Sb$_8$Se$_3$ (space group R$\bar{3}$m, no. 166)
functional: hybrid DFT (HSE06)
computed band gap: 0.00 eV

tetragonal Na$_3$PS$_4$ (space group P$\bar{4}$2$_1$c, no. 114)
functional: hybrid DFT (HSE06)
computed band gap: 3.38 eV
experiment: band gap 4.05 eV (powder, UV-vis diffuse reflectance)

tetragonal ZrO$_2$
functional: hybrid DFT (HSE06)
computed band gap: 5.74 eV
experiment: band gap 5.8 eV (tetragonal)

Sr6GaN5 (space group P63/mcm)
functional: hybrid DFT (HSE06)
computed band gap: 1.17 eV

InTeS$_2$ (space group R$\bar{3}$m, no. 166)
functional: r2SCAN+rVV10
computed band gap: 0.00 eV

SrTa$_8$O$_{14}$ (space group Pbam, no. 55)
functional: DFT (r2SCAN)
computed band gap: 0.55 eV

SbSeI (space group Pnma)
functional: hybrid DFT (HSE06)
computed band gap: 1.92 eV
experiment: band gap 1.7 eV (powder, diffuse reflectance)

ordered Sr$_{0.2}$Ca$_{0.8}$O (space group C2/m, no. 12)
functional: DD-r2SCANH with spin-orbit coupling
computed band gap: 6.54 eV

cubic ZrV$_2$O$_7$ (space group Pa$\bar{3}$, no. 205)
functional: hybrid DFT (HSE06)
computed band gap: 4.14 eV
experiment: optical gap 2.05 eV (ceramic, 298 K, UV-vis absorption)

MgHgSeS (space group P3m1, no. 156)
functional: r2SCAN+rVV10
computed band gap: 0.79 eV

MgSeO$_3$ (space group Pnma, no. 62)
functional: hybrid DFT (HSE06)
computed band gap: 5.61 eV

beta-KrF2 (space group P42/mnm)
functional: r2SCAN+D4
computed band gap: 3.36 eV

InAl$_2$As$_3$ (space group Cc, no. 9)
functional: hybrid DFT (HSE06)
computed band gap: 2.04 eV

Ti$_8$C$_4$N$_3$ (space group C2/m, no. 12)
functional: DFT (r2SCAN)
computed band gap: 0.00 eV

CaGeO$_3$ wollastonite (space group P$\bar{1}$, no. 2)
functional: DFT (r2SCAN)
computed band gap: 4.28 eV

CsGdSe$_4$ (space group P4/nbm, no. 125)
functional: hybrid DFT (HSE06)
computed band gap: 1.33 eV